Calculated properties

Crystal; Symmetry; System; Functional; Result; observed
Cr₂Nd₃Si₇; R3̄m; -; PBE; "length of lattice vector a 5.402 angstrom; c-axis lattice parameter 25.04 angstrom"; -
Al₃NiW; I4mm; at 10 GPa; PBE; "length of lattice vector a 3.060 angstrom; c-axis lattice parameter 14.29 angstrom; volumetric mass density 8.024 g/cc; mean nearest-neighbour distance 2.550 angstrom; shortest center-to-vertex distance in the Ni coordination polyhedron 2.475 angstrom; distance from Ni to its farthest first-shell neighbor 3.060 angstrom"; -
AlP; P63/mmc; at 3 GPa; rev-vdW-DF2; "length of lattice vector a 3.918 angstrom; c-axis lattice parameter 6.448 angstrom; volumetric mass density 2.245 g/cc; mean nearest-neighbour distance 2.262 angstrom; average Al-site bond length (3 nearest neighbors) 2.262 angstrom"; AlP (zincblende, F-43m) at ambient pressure: density = 2.42 g/cm³ (298 K)
B2 CoAl; Pm-3m; at 6 GPa; PBEsol; "length of lattice vector a 2.794 angstrom; volumetric mass density 6.543 g/cc; mean nearest-neighbour distance 2.419 angstrom; average Al-site bond length (8 nearest neighbors) 2.419 angstrom"; "CoAl (B2, Pm-3m) at ambient pressure: a = 2.863 Å; CoAl (Pm-3m) at ambient pressure: density = 6.04 g/cm³"
O₈Ta₂TiV; Imm2; -; PBE; "length of lattice vector a 6.716 angstrom; unit-cell edge length b 6.721 angstrom; c-axis lattice parameter 6.062 angstrom; volumetric mass density 7.144 g/cc; mean nearest-neighbour distance 1.994 angstrom"; -
O₃Sn₂Zn; C2/m; +3% biaxial strain in the (001) plane; r2SCAN; "length of lattice vector a 9.787 angstrom; unit-cell edge length b 5.546 angstrom; c-axis lattice parameter 8.215 angstrom; volumetric mass density 5.655 g/cc; mean nearest-neighbour distance 2.110 angstrom; shortest center-to-vertex distance in the Sn coordination polyhedron 2.183 angstrom"; -
Al₈LuMn₄; I4/mmm; at 8 GPa; PBEsol; "length of lattice vector a 8.537 angstrom; c-axis lattice parameter 4.805 angstrom; volumetric mass density 5.790 g/cc; mean nearest-neighbour distance 2.513 angstrom; shortest center-to-vertex distance in the Al coordination polyhedron 2.466 angstrom; distance from Al to its farthest first-shell neighbor 3.073 angstrom"; -
monoclinic AlNbO₄; C2/m; -0.5% uniaxial strain along [001]; PBEsol; "length of lattice vector a 12.17 angstrom; unit-cell edge length b 3.773 angstrom; c-axis lattice parameter 6.442 angstrom; volumetric mass density 4.331 g/cc; mean nearest-neighbour distance 1.861 angstrom; shortest center-to-vertex distance in the O coordination polyhedron 1.794 angstrom"; AlNbO4 (C2/m): a = 12.156, b = 3.735, c = 6.489 Å (X-ray powder diffraction, on the paper's own axes)
ordered W₀.₇₅Mo₀.₂₅Si₂; C2/m; -; PBEsol; "length of lattice vector a 9.044 angstrom; unit-cell edge length b 9.062 angstrom; c-axis lattice parameter 4.522 angstrom; volumetric mass density 9.014 g/cc; mean nearest-neighbour distance 2.595 angstrom; lattice parameter β (conventional cell) 119.9 °"; -
FeNa₆O₄; P6₃mc; -; PBE+U; "length of lattice vector a 7.996 angstrom; c-axis lattice parameter 5.875 angstrom"; -
Al₂As₂GaP; P3m1; -; PBE; "length of lattice vector a 4.000 angstrom; c-axis lattice parameter 9.807 angstrom; volumetric mass density 3.721 g/cc; mean nearest-neighbour distance 2.433 angstrom; shortest center-to-vertex distance in the As coordination polyhedron 2.461 angstrom; distance from As to its farthest first-shell neighbor 2.484 angstrom"; -
Co₃Fe₂Ni₃; P4̄m2; -2.4% biaxial strain in the (001) plane; PBEsol; "length of lattice vector a 3.421 angstrom; c-axis lattice parameter 7.083 angstrom; volumetric mass density 9.307 g/cc; mean nearest-neighbour distance 2.419 angstrom; shortest center-to-vertex distance in the Co coordination polyhedron 2.419 angstrom; distance from Co to its farthest first-shell neighbor 2.468 angstrom"; -
CGe₂Si₂Ta; P3m1; -; PBE; "length of lattice vector a 3.538 angstrom; c-axis lattice parameter 19.93 angstrom; volumetric mass density 6.065 g/cc; mean nearest-neighbour distance 2.176 angstrom; shortest center-to-vertex distance in the C coordination polyhedron 1.926 angstrom; distance from C to its farthest first-shell neighbor 2.112 angstrom"; -
CaF₆FeLi; P3̄1c; -; PBE+U; "length of lattice vector a 5.192 angstrom; c-axis lattice parameter 9.906 angstrom"; a = 5.128, c = 9.767 Å (LiCaAlF6 type)
L10 FePd; -; no spin; PBEsol; "length of lattice vector a 2.609 angstrom; c-axis lattice parameter 3.641 angstrom; volumetric mass density 10.87 g/cc; mean nearest-neighbour distance 2.592 angstrom"; FePd (L1_0, P4/mmm): a = 2.73, c = 3.73 Å (small primitive tetragonal cell)
AlCoCuW; P4mm; -; r2SCAN; "length of lattice vector a 2.797 angstrom; c-axis lattice parameter 6.470 angstrom; volumetric mass density 10.93 g/cc; mean nearest-neighbour distance 2.464 angstrom; shortest center-to-vertex distance in the Cu coordination polyhedron 2.474 angstrom; distance from Cu to its farthest first-shell neighbor 2.805 angstrom"; -